Formula, Space group, Case, Method, Volume [Å³/atom], lab value
AlInSe2, P4/mmm, -, SOGGA, 22, -
RbCsTe, P4/nmm, -, rSCAN, 56, -
zircon-type hafnium(IV) silicate, -, -2% biaxial strain in the (110) plane, SevenNet-l3i5 (machine-learned potential), 11, unstrained HfSiO4 (I41/amd): volume 10.73 Å³/atom (diffraction)
Ge₃SeS₅, P3m1, -, r2SCAN+D3(BJ), 20, -
MgPb₄TeSe₄, I4/m, -, PET-OMAD-S (machine-learned potential), 28, -
SnGe2Si5, I-42m, -, AM05, 22, -
Mg2YSi2, P4/mmm, -0.8% biaxial strain in the (001) plane, mBEEF, 20, -
PdSrO₃, P6₃22, -, r²SCAN, 15, -
CsCl-type ZnLa, -, -, BLYP, 28, volume 26.37 Å³/atom (diffraction)
Cu3AsSe4, P-43m, -, HSE, 22, -
SbS₂, C2/m, +1% biaxial strain in the (001) plane, optB86b-vdW, 23, -
ordered Ba₀.₅Ca₀.₅NiRuGe₂, C222, -, BEEF-vdW, 19, -
Al₆BAs₇, R3m, -, GGA-PBEsol, 22, -
ordered In₀.₅GaAl₀.₅NAs, Pm, at 6 GPa, GGA-PBEsol, 16, -
ZrPt2S2Se4, P3m1, -, HSE06+D3(BJ), 20, -
GaBNP, P3m1, -, r²SCAN, 12, -
Nb3Au2, I4/mmm, +3% uniaxial strain along [100], PET-OMat-S (machine-learned potential), 18, unstrained Nb3Au2 (I4/mmm): volume 17.34 Å³/atom (diffraction)
ordered Mo₀.₂₅W₀.₇₅Ge₂, Immm, -, PET-OMAD-S (machine-learned potential), 15, -
BaGa2Se4, Cccm, -, GGA-PBEsol, 28, -
chalcopyrite AgGaSe2, I-42d, -, LDA, 24, volume 24.42 Å³/atom (diffraction)
RhCr, P4/mmm, -, PET-OMat-S (machine-learned potential), 13, -
Ga6P2As3Sb, P-4m2, +3% biaxial strain in the (001) plane, SevenNet-0 (machine-learned potential), 24, -
Li2O, P42/mnm, -, GGA-PBEsol, 9, Li2O (Fm-3m): volume 8.23 Å³/atom (diffraction)
Mo₂TiSi₂C₅, R3m, +2% biaxial strain in the (0001) plane, r2SCAN+SOC, 12, -
PtBaAs₂, P2/m, -, GGA-PBEsol, 25, -
In2GaAlP3Sb, Cm, -1% biaxial strain in the (001) plane, PET-OMAD-S (machine-learned potential), 24, -
stannous selenide (SnSe), Fmm2, at 4 GPa, r2SCAN+rVV10, 26, SnSe (Fm-3m) at ambient pressure: volume 27.27 Å³/atom (diffraction)
AlMgBa₄, P4/mmm, -, HSE, 48, -
aluminum orthoniobate (AlNbO₄), F4̄3m, -, WC, 24, -
CuNiSr₂, R3m, -, SCAN+rVV10, 29, -
ordered Sc₀.₂₅Ga₀.₂₅Al₀.₅N, Pmm2, +3% biaxial strain in the (001) plane, PET-OMat-S (machine-learned potential), 12, -
strontium carbonate (SrCO₃), R3m, -, MACE-MPA-0 (machine-learned potential), 14, SrCO3 (Pnma): volume 12.95 Å³/atom (diffraction)